Simulation summary

Experiment gives InLaO3 (Pnma) a volume of 13.97 Å³/atom (295 K, diffraction). With PET-MAD-S 1.6 (machine-learned potential), we obtain for orthorhombic perovskite InLaO3 an atomic volume of 14.0 Å3/atom.
As measured, BiNaCs2F6 (Fm-3m) has a volume of 19.40 Å³/atom (diffraction). Calculations on elpasolite BiNaCs2F6 [Fm-3m, no. 225] with PBE yield an atomic volume of 20.4 Å3/atom.
With PBE+D3(BJ), we obtain for SnMo3S4Se4 [Pmm2, no. 25] (-2.25% biaxial strain in the (010) plane, other dimensions held) (remark: doubtful) a strain energy of 12.01 meV per atom.
With HSE06@PBE, we obtain for spinel WNa2O4 a computed direct gap E_g,dir of 6.486 eV.
With PBEsol+SOC, we obtain for ZnMgSSe [Pmm2, no. 25] (+2% uniaxial strain along [001], other dimensions held) a m_h* (harmonic average over directions) of 0.404 m_e.
Calculations on Ti2SrBaO6 [Cm, no. 8] (+3% shear strain between [100] and [010]) with WC (remark: doubtful) yield a m_h* (harmonic average over directions) of 1.171 m_e.
Experiment gives unstrained Pt3V (Pm-3m) a saturation moment per atom of 0.025 μB (4.2 K, high-field magnetization to 150 kOe). Calculations on L12 Pt3V (on the lattice of FePt3) with PBEsol yield a net magnetic moment μ of 0.31 Bohr magnetons per atom.
With TPSS, we obtain for BiLi2 [Fd-3m, no. 227] a computed E_g of 0.00 eV.